| Crystal | Symmetry | Case | Theory | Remark | Result | expt. |
|---|---|---|---|---|---|---|
| Pt2CoAl3 | P4/mmm | +1.5% uniaxial strain along [110] | HSE06 | - | density of states within about 0.2 eV of the Fermi energy 0.240 states/eV per atom; strain energy 1.812 meV per atom; uniaxial stress (tension positive) 3.244 GPa | - |
| CoPdGe4 | R-3m | -2% (0001) biaxial strain | HSE06 | - | calculated band gap Eg 0.00 eV | - |
| YHfPtPd | F-43m | - | BLYP | - | cell volume per atom 20.5 Å3/atom | - |
| CuAu-ordered copper indium sulfide | - | -1% (001) biaxial strain | LDA | - | calculated minimum direct band gap 0.211 eV | unstrained CuInS2 (I-42d): band gap = 1.5 eV (optical absorption and thermoreflectance) |
| Zn5HgS2Te4 | P3m1 | - | WC | doubtful: it includes the strain energy of another functional's geometry | formation enthalpy -0.41 eV atom⁻¹ | - |
| RbCdIrBr4Cl2 | C2 | - | MACE-MPA-0+D3(BJ) (machine-learned potential) | - | formation enthalpy -1.10 eV atom⁻¹ | - |
| CsRb3S2 | P-4m2 | - | LDA | - | hole effective mass (harmonic mean over directions) 2.171 m_e | - |
| AuScTe2 | I-42d | - | SOGGA | - | effective mass of electrons 0.65 m_e | - |
| Cd2Hg2ZnS5 | R3m | -1.5% (0001) biaxial strain | HSE06 | - | calculated band gap Eg 1.15 eV | - |
| PbO2 (lead dioxide) | C2/m | - | HSE06 | - | calculated band gap Eg 0.75 eV | PbO2 (β, P42/mnm): optical gap = 1.7 eV |
| epsilon-Ag3Sn | Pmmn | uniaxial [010] strain of -0.75% | r2SCAN | doubtful | density of states within about 0.2 eV of the Fermi energy 0.252 states/eV per atom | - |
| BaSrScNbO6 | Cm | +1% (001) biaxial strain | r2SCAN | without LO-TO splitting | top zone-centre optical mode 797 cm-1 | - |
| Zr4NiGe | I422 | - | HSE06 | - | density of states within about 0.2 eV of the Fermi energy 0.849 states/eV per atom | - |
| ScAgIn | Pm | - | HISS | - | density of states within about 0.4 eV of the Fermi energy 0.506 states/eV per atom | - |
| Sr2TlInCl6 | R3 | - | PBEsol | - | cell volume per atom 32.7 Å3/atom | - |
| B3Al2As4Sb | R3m | - | TM | - | formation enthalpy 0.08 eV atom⁻¹ | - |
| Ru4NiPdAl4 | Amm2 | uniaxial [001] strain of -1.5%, laterally clamped | WC | - | density of states within about 0.2 eV of the Fermi energy 1.058 states/eV per atom | - |
| LuTaO4 (lutetium tantalate) | Cmcm | at the lattice parameters of LuVO4 | r2SCAN | without LO-TO splitting | top zone-centre optical mode 925 cm-1 | - |
| LiCu3TiTe4 | P-43m | - | HLE16 | - | calculated minimum direct band gap 1.371 eV | - |
| VOBr (vanadium(III) oxybromide) | Pmmn | - | r²SCAN+D3(BJ) | - | cell volume per atom 18.0 Å3/atom | volume = 17.92 Å³/atom (diffraction) |
| Ga2InAsSb2 | Imm2 | - | PET-MAD-S 1.6 (machine-learned potential) | without LO-TO splitting | top zone-centre optical mode 230 cm-1 | - |
| Rb2Ag2ThO4 | C2/m | - | PBEsol | - | bulk modulus B 54 GPa | - |
| MgGeP2 (magnesium germanium phosphide) | P-4m2 | - | LDA | doubtful: the gap is so narrow that the bands may be crossed or inverted | calculated band gap Eg 0.12 eV | MgGeP2 (sphalerite, F-43m): band gap = 2.0 eV |
| BaGa | R-3m | uniaxial [11-20] strain of +3% | HISS | - | cell volume per atom 40.5 Å3/atom | - |
| V3P | Pm-3n | - | PBEsol | doubtful: the average over energy may be far from the value at the Fermi level itself, and can even change the other way | density of states within about 0.2 eV of the Fermi energy 0.665 states/eV per atom | - |
| PbRhF6 | R-3 | - | SevenNet-l3i5 (machine-learned potential) | - | C44 20.95 GPa; νH 0.240; polycrystalline longitudinal elastic wave velocity vl 2.514 km/s; polycrystalline transverse sound velocity 1.470 km/s; θD from elastic constants 190.3 K | - |
| MgCu2SnTe4 | P-42m | - | PET-OMat-S (machine-learned potential) | - | formation enthalpy -0.32 eV atom⁻¹ | - |
| Ba2Mg2Sb2O | P6_3/mmc | - | PBEsol | - | hole effective mass (harmonic mean over directions) 0.237 m_e; isotropic shear modulus μ (Hill approximation) 26.83 GPa; Young's modulus (Voigt–Reuss–Hill average) 66.88 GPa; C11 79.50 GPa; C12 36.79 GPa | - |
| Cu3Au-type MnNi3 | - | uniaxial [001] strain of -2% | r2SCAN | without LO-TO splitting | top zone-centre optical mode 306 cm-1 | - |
| HfTiTe4 | P2/m | at 6 GPa | r²SCAN+D3(BJ) | - | cell length a 6.247 Å; b lattice parameter 3.730 Å; lattice constant c 6.489 Å; density ρ 8.090 g/cc; mean nearest-neighbor separation 2.748 Å; shortest Ti–neighbor distance in the first coordination shell 2.730 Å | HfTiTe4 (P2/m): c = 6.578 Å (X-ray diffraction, on the paper's own axes) |
| SrGeF6 | Fm-3m | - | r²SCAN+SOC | doubtful | hole effective mass (harmonic mean over directions) 6.706 m_e | - |
| RhGa2In | I-4m2 | - | r2SCAN | - | product of resistivity and electron mean free path in the ab plane 9.312 10⁻¹⁶ Ω m²; (ρλ)_c 13.17 10⁻¹⁶ Ω m² | - |